Compound  Symmetry  System  Functional  Remark  Result  experiment
KRu2S6  Fd-3m  -  MACE-MPA-0 (machine-learned potential)  -  lowest zone-center optical phonon frequency (negative if imaginary) -92.67 cm-1  -
ordered Ru2Si0.5Ge0.5  P-6m2  -  DFT-PBEsol  -  D_calc 10.46 g/cm³; mean nearest-neighbour distance 2.479 Å; unit cell dimension a 4.201 Å; unit-cell edge length c 5.244 Å; average distance from the Ru site to its first coordination shell 2.683 Å  -
magnesium germanium nitride (MgGeN2)  R3m  biaxially strained by -0.75% in the (0001) plane  PBE0@PBE  -  theoretical smallest direct gap 2.236 eV  MgGeN2 (Pna21): band gap 4.28 eV (film, optical transmittance)
ordered Si0.5Ge0.5  Cm  under 1 GPa pressure  optB88-vdW  -  average volume per atom 22.7 Å^3/atom  -
CsCl-type MgSc  -  -  DFT-PBEsol  without LO-TO splitting  highest Γ-point phonon frequency 265 cm-1  -
Ta3Al5  Pmmm  -1.2% biaxial strain in the (010) plane  BLYP  -  theoretical electronic band gap 0.00 eV  -
monoclinic GaAlO3  C2/m  -0.8% strain applied along the [100] axis  CHGNet 0.3.0+D3(BJ) (machine-learned potential)  -  strain energy per atom 0.254 meV/atom; uniaxial normal stress (compression negative) -0.947 GPa  -
Sn3Si5  C2/c  -3.6% uniaxial strain along [100]  DFT-PBE  doubtful: the gap is so narrow that the bands may be inverted  me* 0.28 m_e  -